First-principles data

## Cd3HgSe4 (space group R3m)
DFT-HSE06 results
theoretical bandgap: 0.87 eV

## Li6TePo2 (space group Immm)
LC-ωPBE results
theoretical bandgap: 7.03 eV

## TaAl<sub>2</sub> (space group P4/mmm)
sX-LDA results
theoretical bandgap: 0.00 eV

## Hg2Zn3SSe4 (space group R3m), +2.4% biaxial strain in the (11-20) plane
DFT-HSE06 results
theoretical bandgap: 0.60 eV

## BaSr<sub>2</sub>LaO<sub>4</sub> (space group Cm)
AM05 results
theoretical bandgap: 0.00 eV

## Ti<sub>5</sub>WZn<sub>2</sub> (space group I4/mmm)
DFT-HSE06 results
theoretical bandgap: 0.00 eV

## BeZn<sub>3</sub>S<sub>4</sub> (space group I-42m)
SG4 results
theoretical bandgap: 2.78 eV

## HfAlC<sub>2</sub> (space group P4/mmm), +1.2% uniaxial deformation along [001]
HISS results
theoretical bandgap: 0.00 eV

## CuMg<sub>3</sub>Zn<sub>2</sub> (space group Amm2)
r2SCAN+D4 results
theoretical bandgap: 0.00 eV

## La<sub>2</sub>Zr<sub>2</sub>O<sub>5</sub>Te<sub>2</sub> (space group I4/mmm), under an applied pressure of 3 GPa
r2SCAN+rVV10 results
theoretical bandgap: 1.08 eV

## Ir<sub>3</sub>Pt (space group P4/mmm)
r2SCAN+SOC results
theoretical bandgap: 0.00 eV

## InAl<sub>4</sub>N<sub>5</sub> (space group Imm2)
M05-2X results
theoretical bandgap: 6.61 eV
experiment: Al0.8In0.2N (alloy, P63mc): band gap = 4.24 eV (film, along c, 300 K, spectroscopic ellipsometry)

## SnI<sub>2</sub> (space group R-3m), using the PbI<sub>2</sub> cell parameters
DSH results
theoretical bandgap: 2.80 eV
experiment: SnI2 (C2/m): optical gap = 2.57 eV (the direct exciton band, at 13 K, by polarised reflectivity, on a single crystal)

## YZr<sub>2</sub>N<sub>3</sub> (space group I4/mmm)
MS0 results
theoretical bandgap: 0.00 eV

## MnCo2Al (space group Fm-3m)
PBEsol+DMFT results
theoretical bandgap: 0.00 eV

## PdAu<sub>2</sub>In<sub>4</sub> (space group R-3m)
DFT-HSE06 results
theoretical bandgap: 0.00 eV

## KRbLaAsSe4 (space group P2/m)
WC results
theoretical bandgap: 1.15 eV

## ZrTaPt (space group P4/nmm)
AM05 results
theoretical bandgap: 0.00 eV

## Ba2BN2Cl (space group R-3m)
DFT-HSE06 results
theoretical bandgap: 3.24 eV

## CdMgZn<sub>3</sub>S<sub>2</sub>Te<sub>3</sub> (space group Cm)
WC results
theoretical bandgap: 1.12 eV

## K<sub>2</sub>TlCl<sub>3</sub> (space group Immm), +0.5% (100) biaxial strain
DFT-HSE06 results
theoretical bandgap: 4.91 eV

## Sn<sub>2</sub>PtS<sub>6</sub> (space group P-3m1)
DFT-r2SCAN results
theoretical bandgap: 1.11 eV

## RaPbTeO6 (space group P312)
DFT-PBEsol results
theoretical bandgap: 1.74 eV

## VGeP (space group P4/nmm)
DFT-r2SCAN results
theoretical bandgap: 0.00 eV